Computed values

Q: What does PET-OMat-S (machine-learned potential) give for TiMnO₃-II (under an applied pressure of 5 GPa)?
A: The volume is 10.8 Å³ per atom.
In experiments on TiMnO3 (R-3) at ambient pressure, the volume is 10.89 Å³/atom (diffraction).

Q: What does HSE give for tetragonal Pd₉Ni₂Se (space group P4/mmm) (in the Pd₉Ni₂Te lattice)?
A: The computed band gap is 0.00 eV.

Task: estimate the CHGNet 0.3.0 (machine-learned potential) result for AlB2-type HfB₂ (space group P6/mmm) (+1% [0001] uniaxial strain).
Answer: volume 10.0 Å³ per atom
When unstrained HfB2 (P6/mmm) is measured, the volume is 9.90 Å³/atom (diffraction).

Task: estimate the SCAN result for tetragonal W₃ReO₁₂ (space group I4mm).
Answer: density of states within about 0.4 eV of the Fermi level 0.150 states/eV per atom

Task: estimate the GGA-PBEsol result for tetragonal Gd₂CuO₄ (space group I4/mmm) (under an applied pressure of 8 GPa).
Answer: magnetic moment 2.00 μB per atom

Q: What does HSEsol give for tetragonal PbGe₃ (space group P4̄m2) (in the SnGe₃ lattice)?
A: The computed band gap is 0.00 eV.

Q: What does r²SCAN+rVV10 give for monoclinic AgCrP₂S₆ (space group P2/c) (remark: not the ground state)?
A: The shortest distance from Cr to its first shell of neighbours is 2.417 Å and the longest distance from Cr to its first shell of neighbours is 2.442 Å.

Q: What does PET-OMat-S (machine-learned potential) give for hexagonal MnNi₆Hg (space group P6̄m2)?
A: The formation energy is 0.09 eV per atom.

Q: What does HSE give for monoclinic ordered RbTe₀.₇₅Se₀.₂₅ (space group Pm) ((001)-plane biaxial strain: -1.5%)?
A: The electron effective mass is 0.80 electron masses.

Task: estimate the GGA-PBEsol result for tetragonal BeCdSnO₄ (space group I4̄).
Answer: static dielectric constant 9.1

Q: What does LDA give for cubic LiScPdNi (space group F4̄3m)?
A: The formation energy is -0.47 eV per atom.

Q: What does LDA give for L10 CoPt (space group P4/mmm) (spins 120° spiral)?
A: The density of states within about 0.4 eV of the Fermi level is 1.931 states/eV per atom, the largest spin moment on one atom is 1.089 μB and the energy relative to the parallel start is 147.5 meV per Co atom.
In the lab, CoPt (P4/mmm) shows an ordered moment of 1.7 μB (for Co, on a powder).

Task: estimate the r²SCAN result for orthorhombic Th₄N₂Bi₂SO (space group C222).
Answer: formation energy -1.91 eV per atom

Task: estimate the GGA-PBEsol result for orthorhombic Mo₅Fe₃ (space group Cmmm).
Answer: formation energy 0.15 eV per atom

Q: What does mBEEF give for tetragonal MnCo₂PtNi₄ (space group P4/mmm) (remark: doubtful: it includes the strain energy of another functional's geometry)?
A: The formation energy is -0.12 eV per atom.

Q: What does HSE give for high tridymite (SiO₂) (applied [11̄00]–[0001] shear of +2.4%)?
A: The computed band gap is 7.18 eV.
Measurements on unstrained SiO2 (phase not stated) find a band gap of 9.0 eV (indirect).